## Al1 Ni4 in I4/m, (001) surface, film thickness 3.5 Å
HISS results
calculated electronic band gap: 0.00 eV

## VWGe4 in C2/m, (110) surface, 12.2 Å film
PBEsol results
calculated electronic band gap: 0.00 eV

## Pd2 Pt1 Zr1 in P4/mmm
MS-B86bl results
calculated electronic band gap: 0.00 eV

## Ca3 Cu1 N2 O1 in P4/mmm, (110) surface, film thickness 12.3 Å
r2SCAN results
calculated electronic band gap: 0.00 eV

## Ag1 Bi1 O1 Se1 in P4/nmm, (101) surface, film thickness 7.3 Å
HSE06 results
calculated electronic band gap: 1.05 eV
experiment: bulk Ag1 Bi1 O1 Se1 (P4/nmm): band gap 0.95 eV (powder, diffuse reflectance)

## Ca1 Ni2 O5 in Pmmn, (100) surface, film thickness 8.9 Å
HSE06 results
calculated electronic band gap: 2.06 eV

## Co2PdNi3 in C2/m
HSE06 results
calculated electronic band gap: 0.00 eV

## Pd1 Pt5 S3 Te9 in Cm
HSE06+D3(BJ) results
calculated electronic band gap: 0.00 eV

## Zr2CoGe2 in C2/m
r2SCAN results
calculated electronic band gap: 0.00 eV

## Ge1 I1 O6 Rb1 in P312, (11$\bar{2}$0) surface, film thickness 5.1 Å
HSE06 results
calculated electronic band gap: 3.18 eV

## BaSrCdAs2 in Cmc21, (110) surface, 8.7 Å film
LDA results
calculated electronic band gap: 0.71 eV

## NaSr3Sb2H in Immm, (100) surface, 11.8 Å film
BEEF-vdW results
calculated electronic band gap: 0.00 eV